As measured, Cu (Fm-3m) has a volume of 11.50 Å³/atom (diffraction). We ran EAM (force field) on Cu (Fm-3m) and found that its atomic volume is 11.8 Å3/atom.
We ran LDA on B3N2P (Imm2) ([100] axis strained uniaxially by -1.6%) (remark: doubtful: the gap is so narrow that the bands may be inverted) and found that its hole effective mass mh* harmonically averaged over directions is 0.270 mₑ.